DFT results

crystal	symmetry	measured	functional	result
NaSi	C2/c	-	DFT (r2SCAN)	hole effective mass along [010] 0.30 m_e; hole effective mass along [101] 1.7 m_e; effective mass of holes at an angle of 5° to [10−1] 27 m_e
V3O2F6	P-1	-	r2SCAN+U	formation energy from the elements -3.0 eV per atom
Sr2RuNbO6	I4/m	-	DFT (r2SCAN)	volume 13 Å3/atom
ZrNbGe	Pnma	-	DFT (r2SCAN)	volume 19 Å3/atom
Ho2UO6	Immm	-	DFT (r2SCAN)	formation energy from the elements -3.8 eV per atom
Sr2CaSi6	P6/mmm	-	DFT (r2SCAN)	electric field gradient Vzz at Ca -0.21 ×10²¹ V/m²; calcium electric field gradient (EFG) asymmetry parameter 0.00; magnitude of the Ca quadrupole coupling constant 0.210 MHz; highest pure quadrupole resonance frequency of calcium 0.045 MHz; electric field gradient Vzz at Si -2.65 ×10²¹ V/m²; silicon electric field gradient (EFG) asymmetry parameter 0.23
V12PdGe3	Pmmm	-	DFT (r2SCAN)	magnetic moment per atom 0.0 Bohr magnetons per atom
Sr2Rh2Ga3	C2/m	-	DFT (r2SCAN)	44 component of the elastic stiffness tensor in Voigt notation 69.1 GPa; 55 component of the elastic stiffness tensor in Voigt notation 34.0 GPa; 66 component of the elastic stiffness tensor in Voigt notation 26.8 GPa; 15 component of the elastic stiffness tensor in Voigt notation -7.7 GPa; 25 component of the elastic stiffness tensor in Voigt notation 7.1 GPa; 35 component of the elastic stiffness tensor in Voigt notation 21.6 GPa
Zr4SnC2Bi	P-6m2	-	DFT (r2SCAN)	imaginary dielectric function ε2 (interband only) at 0.5 eV 43; imaginary dielectric function ε2 (interband only) at 0.75 eV 39; imaginary dielectric function ε2 (interband only) at 1 eV 32; imaginary dielectric function ε2 (interband only) at 1.25 eV 21; imaginary dielectric function ε2 (interband only) at 1.5 eV 17; imaginary dielectric function ε2 (interband only) at 2 eV 14
C3H11IN2	P2_1/c	-	r2SCAN with spin–orbit coupling	spin splitting of the valence band 0.00 meV; valence-band spin-splitting constant 0.00 eV Å; conduction-band spin splitting Δc 0.00 meV; spin-splitting coefficient αCB 0.00 eV Å
C14H16N2S2	P2_1/c	-	r2SCAN+rVV10	sulfur 3p occupation number per atom 3.7; mean energy of the filled sulfur 3p states measured from the valence band edge -3.10 eV
Nd3EuO4Cl4	Pmm2	-	DFT (r2SCAN)	density of states effective mass for electrons 6.5 m_e; effective density of states in the conduction band at 300 K 4.1e+20 cm⁻³; energy of the next same-spin conduction band above the lowest conduction band 4.52 eV; energy separation to the opposite-spin conduction band minimum 3.81 eV; effective mass of holes 8.1 m_e; valence-band density-of-states effective mass 4.4 m_e
ZnIn2SnF6	R-3	-	DFT (r2SCAN)	11 component of the elastic stiffness tensor in Voigt notation 65.0 GPa; 12 component of the elastic stiffness tensor in Voigt notation 41.4 GPa; 13 component of the elastic stiffness tensor in Voigt notation 29.2 GPa; 33 component of the elastic stiffness tensor in Voigt notation 101 GPa; 44 component of the elastic stiffness tensor in Voigt notation 16.9 GPa; 14 component of the elastic stiffness tensor in Voigt notation 5.4 GPa
C19H16BrOP	P2_1	-	r2SCAN+rVV10	formation energy from the elements 0.0 eV per atom
Ca3Ge5	Cmcm	-	DFT (r2SCAN)	plasma frequency 3.15 eV; r.m.s. Fermi speed 4.96 ×10⁵ m/s; figure of merit ρ0λ 26.1 ×10⁻¹⁶ Ω m²; min. plasma freq. 2.69 eV; plasma frequency along the direction where it is highest 3.45 eV; resistivity scaling figure of merit ρλ for the best axis 22.6 ×10⁻¹⁶ Ω m²
Sr2Rh3Ir	R-3m	-	DFT (r2SCAN)	shear modulus G 46.8 GPa; E-modulus 125 GPa; ν 0.34; calculated density 9.86 g/cm3; inverse volume compressibility 127 GPa; universal anisotropy 0.08
Ta2Mn4Al3C3	C2/c	-	DFT (r2SCAN)	carbon 2p occupation number per atom 3.4; normalized first moment of the occupied C 2p projected density of states about EF -5.02 eV
Ca2CuAl	Amm2	-	DFT (r2SCAN)	electric field gradient Vzz at Cu -2.72 ×10²¹ V/m²; copper electric field gradient (EFG) asymmetry parameter 0.83; magnitude of the Cu quadrupole coupling constant 14.5 MHz; highest pure quadrupole resonance frequency of copper 8.01 MHz; electric field gradient Vzz at Al -0.89 ×10²¹ V/m²; aluminum electric field gradient (EFG) asymmetry parameter 0.08
LaYRh2	Amm2	-	DFT (r2SCAN)	ρλ product along the least favorable axis 54.4 ×10⁻¹⁶ Ω m²
Cs6OTe2	Fm-3m	-	r2SCAN+rVV10	tellurium 5p occupation number per atom 5.3; mean energy of the filled tellurium 5p states measured from the valence band edge -0.47 eV
alpha-Cs2CdI4	-	-	r2SCAN+rVV10	compression modulus 10 GPa
AcOs2Si2	I4/mmm	-	DFT (r2SCAN)	silicon 3p occupation number per atom 2.7; normalized first moment of the occupied Si 3p projected density of states about EF -3.74 eV
Nb4Fe5Zn	P4/mmm	-	DFT (r2SCAN)	niobium 4d occupation number per atom 4.4; normalized first moment of the occupied Nb 4d projected density of states about EF -2.53 eV; iron 3d occupation number per atom 6.8; normalized first moment of the occupied Fe 3d projected density of states about EF -2.09 eV; zinc 3d occupation number per atom 9.9; normalized first moment of the occupied Zn 3d projected density of states about EF -7.35 eV
La3OsO7	Cmcm	Néel temperature = 45 K (by magnetisation, on a polycrystal)	DFT (r2SCAN)	TN 46 K; mean-field critical temperature 238 K; Curie–Weiss temperature -218 K